Calculated properties

Q: What does EAM (force field) give for Fe₂Co₂PtNi₃ (#99)?
A: The lowest optical phonon at the zone centre (negative if imaginary) is 111.8 cm⁻¹.

When CuBr (F-43m) is measured, the highest zone-centre phonon is 138 cm⁻¹ (single crystal, 80 K, Raman).
Task: estimate the PBEsol result for gamma-cuprous bromide (remark: without LO-TO splitting).
Answer: top optical phonon 148 cm-1

Q: What does PBE give for RbLaTi2O6 (P4/mmm) (remark: doubtful)?
A: The hole mass (harmonic mean over directions) is 1.531 m_e.

Q: What does PET-OMAD-S (machine-learned potential) give for AlSb (F-43m) (-1.2% biaxial strain in the (111) plane)?
A: The energy relative to the unstrained cell is 2.908 meV/atom and the mean in-plane stress, positive in tension is -1.371 GPa.

Q: What does HSE06@PBE give for a sheet of Sn2Si4As3P3?
A: The calculated smallest direct gap is 2.349 eV.

Task: estimate the PBEsol result for Ba2TiVS6 (P-3m1) (remark: doubtful).
Answer: density of states within about 0.2 eV of the Fermi level 0.335 states/eV per atom

Q: What does r2SCAN give for a sheet of PtO2?
A: The electron affinity is 5.31 eV.

Q: What does PBE give for an isolated sheet of GaS (gallium(II) sulfide) (-1.2% biaxial strain in its plane)?
A: The electron affinity is 3.74 eV.